First-principles data

* Sr₂HfSnO₆ (C2/m): r2SCAN meta-GGA volume per atom 13 A^3/atom
* Ca₃W₂N₆ (I4/mmm): SevenNet-l3i5 (machine-learned potential) volume per atom 14 A^3/atom
* CuFeSb (P4/nmm): HSE06 hybrid DFT volume per atom 16 A^3/atom
* InGa₄As₅ (R3m): PET-MAD-S 1.6+D3(BJ) (machine-learned potential) volume per atom 24 A^3/atom
* Zr2NiIn (P4/mmm): HSE06 hybrid DFT volume per atom 19 A^3/atom
* Ga₅PAsSb₃ (R3m), (101̄0) in-plane biaxial strain of -1.6%: r2SCAN0+SOC volume per atom 25 A^3/atom
* Rb₂SBr₄ (I4/mmm): PET-OMat-S (machine-learned potential) volume per atom 40 A^3/atom
* Zr₂B (R3̄m): r2SCAN+rVV10+SOC volume per atom 17 A^3/atom
* Mo, (111) in-plane biaxial strain of +0.8%: r2SCAN meta-GGA volume per atom 16 A^3/atom; vs observed: unstrained Mo (Im-3m): volume 15.58 Å³/atom (diffraction)
* KTaO3 (Pm-3m), -1.5% biaxial strain in the (110) plane: r2SCAN meta-GGA volume per atom 13 A^3/atom; vs observed: unstrained KTaO3 (Pm-3m): volume 12.69 Å³/atom (298 K, diffraction)
* Co5PtNi2 (I4/mmm): EAM (force field) volume per atom 11 A^3/atom
* Ba₃SrMg₂S₆ (Cm): r2SCAN meta-GGA volume per atom 27 A^3/atom
* HfPd (P2₁/m): MACE-MPA-0 (machine-learned potential) volume per atom 19 A^3/atom
* SnPbSi₂CGe₃ (Cm): SCAN+rVV10 volume per atom 22 A^3/atom
* VTaCO (P6̄m2): r2SCAN meta-GGA volume per atom 12 A^3/atom
* InGa₃P₂Sb₂ (Pm): HSE06 hybrid DFT volume per atom 26 A^3/atom
* PtAu₂ (P3̄m1): EAM (force field) volume per atom 16 A^3/atom
* CsCl-type CoSi: DFT-LDA volume per atom 10 A^3/atom
* Ta₃NbW₂ (P4/mmm): optB86b-vdW volume per atom 17 A^3/atom
* CaRh3SnGe (P-6m2): HSE06 hybrid DFT volume per atom 18 A^3/atom
* Pt₂Si₃ (P6₃/mmc): DFT (PBEsol) volume per atom 16 A^3/atom
* Rb2YbCl4 (I4/mmm): r2SCAN meta-GGA volume per atom 34 A^3/atom
* BTe (P-3m1): rVV10 volume per atom 22 A^3/atom
* GaAl5PAs5 (P3m1), +2.4% biaxial strain in the (0001) plane: PET-OMAD-S (machine-learned potential) volume per atom 23 A^3/atom